## Fe11Ni (P-6m2)
GGA-PBEsol results
net magnetization: 0.13 μB/atom

## hexagonal BaBe3O4 (P-62c, hexagonal)
GGA-PBE results
remark: doubtful
harmonic average of the effective mass of holes over crystal directions: 1.764 m₀

## trigonal Mn2Pd (P-3m1, trigonal)
SCAN results
remark: doubtful
atomic volume: 11.9 Å³ per atom

## monoclinic In2GaP3 (Cm, monoclinic)
GLLB-SC results
CBM effective mass: 0.12 m₀

## cobalt blue (CoAl2O4), +3.6% biaxial strain in the (001) plane, other dimensions held
GGA-PBEsol results
lowest Γ-point phonon frequency excluding acoustic modes (imaginary reported as negative): 173.5 1/cm

## trigonal Se (P3_221, trigonal), +3% uniaxial strain along [11-20], other dimensions held
PBE+D3(BJ) results
avg. NN distance r_NN: 2.437 Å
minimum first-shell distance around Se: 2.437 Å
maximum distance from Se to its first-shell neighbors: 2.443 Å

## Ti6SnSb (P-6m2), at 7.5 GPa
r²SCAN results
a: 5.771 Å
c-axis lattice parameter: 4.666 Å
density ρ: 6.510 g/cm3
avg. NN distance r_NN: 2.850 Å
mean bond length between the Sn site and its 12 nearest neighbours: 2.886 Å

## tetragonal GeGaInSe4 (I-4m2, tetragonal)
MACE-MPA-0 (machine-learned potential) results
remark: without LO-TO splitting
highest-frequency Γ mode without LO–TO splitting: 214 1/cm

## β-LiAl (Fd-3m, cubic)
GGA-PBEsol results
atomic volume: 15.9 Å³ per atom

## GaAl2PAs2 (P3m1)
GFN1-xTB (tight binding) results
atomic volume: 22.1 Å³ per atom

## orthorhombic VNBr (Cmmm, orthorhombic)
PET-OMat-S (machine-learned potential) results
bulk elastic modulus: 108 GPa

## hexagonal Si3P4 (P6_3/m, hexagonal), at 2 GPa
GGA-PBE results
atomic volume: 21.3 Å³ per atom

## TiSi (Cmmm), -1% uniaxial strain along [010]
MACE-MPA-0 (machine-learned potential) results
energy relative to the unstrained structure: 0.160 meV atom⁻¹
axial stress under uniaxial loading (tensile positive): -0.341 GPa

## corundum-type In2O3 (R-3c, rhombohedral), -1.5% uniaxial strain along [0001]
GGA-PBE results
harmonic average of the effective mass of holes over crystal directions: 2.766 m₀

## rhombohedral SrPbSe2 (R-3m, rhombohedral)
PET-OMAD-S (machine-learned potential) results
heat of formation: -1.28 eV per atom

## Sr2SnRuO6 (I4/m)
GGA-PBEsol results
DOS within ~0.2 eV of E_F: 0.494 states/eV per atom
spin polarisation in the vicinity of the Fermi level: -99.56 %
maximum spin magnetic moment on a single atom: 1.376 μB

## trigonal CoCuIn (P3m1, trigonal), -0.5% biaxial strain in the (0001) plane
MACE-MPA-0 (machine-learned potential) results
atomic volume: 14.3 Å³ per atom

## auricupride (AuCu3), -0.8% biaxial strain in the (001) plane
GGA-PBEsol results
remark: doubtful
mean magnitude of the group velocity on the Fermi surface: 8.202 10⁵ m/s

## SrO, nanosheet
GGA-PBE results
CBM effective mass: 0.82 m₀

## beta′-TaRu
PET-OMat-S (machine-learned potential) results
atomic volume: 16.0 Å³ per atom
measured: volume 15.37 Å³/atom (diffraction)

## cubic KSrZrNbO6 (F-43m, cubic)
PBE0@PBE results
calculated lowest direct band-gap energy E_dir: 4.958 eV

## monoclinic ZnCd2WN4 (Pc, monoclinic), +0.75% biaxial strain in the (001) plane
SevenNet-0 (machine-learned potential) results
energy relative to the unstrained structure: 0.647 meV atom⁻¹
mean in-plane normal stress in the tension-positive convention: 0.921 GPa

## tetragonal HfNbC2 (P4/mmm, tetragonal)
GGA-PBE results
DOS within ~0.2 eV of E_F: 0.304 states/eV per atom
mean magnitude of the group velocity on the Fermi surface: 7.017 10⁵ m/s

## cubic MoAu7 (Im-3m, cubic)
GGA-PBE results
DOS within ~0.2 eV of E_F: 0.441 states/eV per atom
spin polarisation in the vicinity of the Fermi level: 27.07 %
maximum spin magnetic moment on a single atom: 2.549 μB

## trigonal GeHg2SnO5 (P3m1, trigonal), at 4.5 GPa
r²SCAN+D3(BJ) results
DOS within ~0.2 eV of E_F: 0.158 states/eV per atom

## Mg3Zn2S5 (Immm)
GGA-PBEsol results
a: 3.620 Å
b-axis length: 5.122 Å
c-axis lattice parameter: 18.07 Å
density ρ: 3.608 g/cm3
avg. NN distance r_NN: 2.529 Å
minimum first-shell distance around Mg: 2.561 Å

## trigonal TaPtS2Se2 (P-3m1, trigonal), +1% biaxial strain in the (0001) plane
MS2 results
DOS within ~0.2 eV of E_F: 0.329 states/eV per atom

## cubic Mg4N (Pm-3m, cubic)
SevenNet-l3i5 (machine-learned potential) results
remark: without LO-TO splitting
highest-frequency Γ mode without LO–TO splitting: 496 1/cm

## Sc2CS (R3m)
GW (G0W0@PBE) results
calculated lowest direct band-gap energy E_dir: 1.278 eV

## GeSSe, sheet
GGA-PBE results
average in-plane Young's modulus of the sheet: 72.27 N/m

## Mg2SnGeO6 (Cm), -1.5% biaxial strain in the (100) plane
rigid-ion Morse (force field) results
atomic volume: 11.7 Å³ per atom

## trigonal SnGeSi (P3m1, trigonal), -2% uniaxial strain along [11-20]
PET-OMAD-S (machine-learned potential) results
atomic volume: 25.2 Å³ per atom